With LDA, we obtain for Co3GeSi4 (space group No. 146) a formation energy per atom of -0.16 eV per atom.
Calculations on BaLiTeF (space group No. 129) with PBE0@PBE yield a calculated electronic band gap of 4.06 eV.
Calculations on Ti2WN3 (space group No. 164) with r2SCAN yield a DOS within ~0.2 eV of EF of 0.454 states/eV per atom.
With r2SCAN, we obtain for SrNiInF7 (space group No. 15) a net spin moment of 0.20 μ_B/atom.
With PBE, we obtain for ordered Cd0.5Mg0.5Te (space group No. 156) a VRH shear modulus G of 12.43 GPa, a Hill Young's modulus EH of 33.30 GPa, an elastic stiffness coefficient c11 of 52.53 GPa, an elastic stiffness coefficient c12 of 28.22 GPa and an elastic stiffness coefficient c13 of 22.75 GPa.
With MACE-MPA-0+D3(BJ) (machine-learned potential), we obtain for CdZnSeTe (space group No. 156) an average volume per atom of 28.7 A^3/atom.
Calculations on CoPd (space group No. 187) with PBEsol yield a net spin moment of 1.12 μ_B/atom. As measured, CoPd (alloy, Fm-3m) has a saturation moment per atom of 1.165 μB (magnetic induction).
Calculations on CrNiAs (space group No. 189) (+4.5% [11-20]/[1-100] shear strain) with PBEsol yield a mean nearest-neighbour distance of 2.362 angstrom, a distance from nickel to the closest atom in its first coordination shell of 2.286 angstrom and a maximum first-shell Ni–neighbour separation r_max of 2.858 angstrom.
With rSCAN, we obtain for MnGa2Al (space group No. 225) (remark: not the ground state) a net spin moment of 1.00 μ_B/atom.
With PBE, we obtain for a two-dimensional (2D) nanosheet of tin monoxide (SnO) an ionization energy of 5.39 eV.
With vdW-DF, we obtain for Na9Sn4 (space group No. 63) (+3% [010]/[001] shear strain) a calculated electronic band gap of 0.00 eV.
With r2SCAN, we obtain for Ti5SnAs6 (space group No. 12) a DOS within ~0.4 eV of EF of 0.587 states/eV per atom.
With PET-MAD-S 1.6 (machine-learned potential), we obtain for A15 Ti3Au (+2% equibiaxial strain in (001)) a ΔE vs. the undeformed cell of 10.94 meV atom⁻¹ and an average in-plane stress (tensile positive) of 5.159 GPa.
Calculations on Ba2BiTaO6 (space group No. 123) (pressure: 7.5 GPa) with r2SCAN yield a unit-cell edge length a of 4.221 angstrom, a lattice constant c of 8.463 angstrom, a density of 8.377 g/cm³, a mean nearest-neighbour distance of 2.224 angstrom, a distance from bismuth to the closest atom in its first coordination shell of 2.110 angstrom and a maximum first-shell Bi–neighbour separation r_max of 2.318 angstrom.
Calculations on Ba2ZrSnO6 (space group No. 225) (pressure: 4 GPa) with PBEsol yield a unit-cell edge length a of 8.236 angstrom, a density of 6.904 g/cm³, a mean nearest-neighbour distance of 2.226 angstrom, a distance from barium to the closest atom in its first coordination shell of 2.912 angstrom, a maximum first-shell Ba–neighbour separation r_max of 2.912 angstrom and a (V − V0)/V0 of -2.343 %.
With PBEsol, we obtain for a two-dimensional (2D) nanosheet of NiSb2Te4 (+2% in-plane biaxial strain) a DOS within ~0.2 eV of EF of 0.912 states/eV per atom.